DFT results

* Ir$_{5}$Al$_{6}$ (Immm, no. 71): GGA-PBEsol average volume per atom 14.2 Å³ per atom
* antiperovskite Sr$_{3}$SnO: GGA-PBEsol average volume per atom 26.6 Å³ per atom
* Cs2PbCl2IBr (Fmm2): optB88-vdW average volume per atom 41.0 Å³ per atom
* rocksalt neptunium monoantimonide: r²SCAN average volume per atom 31.2 Å³ per atom [measured: volume 30.58 Å³/atom (diffraction)]
* double perovskite MoCoSr2O6 (I4/m): r²SCAN average volume per atom 12.3 Å³ per atom
* Ti$_{6}$AlSn (P-3m1, no. 164): r²SCAN average volume per atom 17.2 Å³ per atom
* Ga$_{4}$AlN$_{3}$P$_{2}$ (C2, no. 5): PET-OMat-S (machine-learned potential) average volume per atom 14.7 Å³ per atom
* ScGe2 (Cmcm): GGA-PBEsol average volume per atom 17.8 Å³ per atom
* MgCu2GeO4 (I-4): vdW-DF-C09 average volume per atom 12.0 Å³ per atom
* BaMgSeSO$_{8}$ (R3, no. 146): GGA-PBEsol average volume per atom 13.1 Å³ per atom
* BeCd$_{2}$ZnTe$_{4}$ (Cm, no. 8): r²SCAN average volume per atom 30.3 Å³ per atom
* V$_{3}$SiC (Pnma, no. 62): PET-OMAD-S (machine-learned potential) average volume per atom 11.2 Å³ per atom
* ordered Nb$_{2}$Se$_{1.5}$S$_{1.5}$ (Pm, no. 6): r²SCAN average volume per atom 19.5 Å³ per atom
* Rh$_{2}$In$_{3}$ (P-3m1, no. 164): r²SCAN average volume per atom 19.2 Å³ per atom
* Zn$_{2}$GeSe$_{4}$ (I-42d, no. 122): GGA-PBEsol average volume per atom 23.0 Å³ per atom
* Cu$_{2}$Sn$_{3}$Pb (Pn-3m, no. 224): GGA-PBEsol average volume per atom 22.4 Å³ per atom
* L12 AuCu$_{3}$ (Pm-3m, no. 221): EAM (force field) average volume per atom 13.0 Å³ per atom [measured: volume 13.08 Å³/atom (diffraction)]
* CrRh6Pd (P4/mmm): PET-OMat-S (machine-learned potential) average volume per atom 13.9 Å³ per atom
* Au$_{3}$Sn$_{3}$Bi$_{2}$Sb (P1, no. 1): GGA-PBEsol average volume per atom 25.8 Å³ per atom
* CoPt2Ni9 (P-3m1): GGA-PBEsol average volume per atom 11.3 Å³ per atom
* ErSeO3Cl (Pnma): GGA-PBEsol average volume per atom 17.9 Å³ per atom [measured: volume 17.99 Å³/atom (diffraction)]
* MgInBi (F-43m, no. 216): r²SCAN average volume per atom 29.3 Å³ per atom
* HfTa2SnSe8 (P2/m): rVV10 average volume per atom 25.7 Å³ per atom
* Y4CSn2 (I4/mmm): r²SCAN average volume per atom 26.1 Å³ per atom
* Ta$_{2}$Pt$_{2}$SiGe (Pmn2$_{1}$, no. 31): SevenNet-0 (machine-learned potential) average volume per atom 15.9 Å³ per atom
* RbSr$_{2}$BiO$_{5}$ (Immm, no. 71): r²SCAN average volume per atom 17.2 Å³ per atom
* NbNiAs (Pnma, no. 62): SevenNet-l3i5 (machine-learned potential) average volume per atom 14.4 Å³ per atom
* Co$_{6}$HfGe$_{4}$ (P-6m2, no. 187): HISS average volume per atom 12.2 Å³ per atom
* In$_{4}$HgTe$_{3}$ (P2/c, no. 13): r²SCAN average volume per atom 30.1 Å³ per atom
* Pb$_{2}$Sn$_{2}$STe$_{3}$ (C2/m, no. 12): vdW-DF3-opt1 average volume per atom 30.7 Å³ per atom
* Pd2CuIn3 (P4/mmm): r²SCAN average volume per atom 17.2 Å³ per atom
* MnBi2FeO6 (R-3): r²SCAN average volume per atom 11.9 Å³ per atom